Computed values

Crystal	Space group	Theory	V/N [Å^3/atom]	lab value
TiS	P-6m2	r2SCAN+rVV10	15	TiS (R-3m): volume = 14.86 Å³/atom (diffraction)